- Cr3Si [Pm-3n], +3% biaxial strain in the (001) plane: r²SCAN-L mean atomic volume 12 Å³/atom; vs experiment: unstrained Cr3Si (Pm-3n): volume 11.81 Å³/atom (diffraction)
- Ca$_3$Ag$_2$Sn$_2$Sb$_4$ [P$\bar{3}$m1]: rev-vdW-DF2 mean atomic volume 29 Å³/atom